DFT results

## Sr₂AuAg [P4/mmm, #123]
r2SCAN meta-GGA results
phonon-limited basal-plane resistivity at 300 K: 15.56 μΩ-cm
ρ_ph(300 K) along c: 14.47 μΩ-cm
λ: 0.389
electronic mean free path at T = 300 K: 8.299 nm

## ordered In₀.₄Al₀.₆Sb [R3m, #160]
DFT (PBEsol) results
formation energy from the elements: -0.08 eV per atom

## Fr₂Ga₂As₂O [C2/m, #12]
HSE06 hybrid DFT results
remark: without LO-TO splitting
top zone-centre optical mode: 648 cm⁻¹

## Fe₃Ga [Immm, #71]
HSE06 hybrid DFT results
magnetic moment per atom: 2.18 Bohr magnetons per atom

## TiTa₂C₃ [Immm, #71]
r2SCAN meta-GGA results
remark: without LO-TO splitting
top zone-centre optical mode: 676 cm⁻¹

## In₂PBi [R3m, #160], at the lattice parameters of In₂PSb
PET-MAD-S 1.6 (machine-learned potential) results
lowest q = 0 optical phonon frequency ν_opt (minus sign if imaginary): 20.11 cm⁻¹

## Cu₄Si [Im3̄m, #229]
HISS results
atomic volume: 15.4 Å³/atom

## silver indium sulfide [P3m1, #156], at the lattice parameters of AgInSe₂
r2SCAN+SOC results
avg. Fermi velocity v_F: 2.509 10⁵ m/s

## Ga2AlB2Sb5 [R3m]
PET-OMat-S (machine-learned potential) results
bulk modulus B_0: 58 GPa

## ZrNi₆Si₄ [P6̄m2, #187]
PET-OMat-S (machine-learned potential) results
atomic volume: 12.3 Å³/atom

## barium trisulfide [Aea2, #41]
PET-OMAD-S (machine-learned potential) results
atomic volume: 27.4 Å³/atom
experimental value: BaS3 (P21212): volume = 24.16 Å³/atom (diffraction)

## Ni2AgSb [Fm-3m]
DFT (PBEsol) results
calculated band gap: 0.00 eV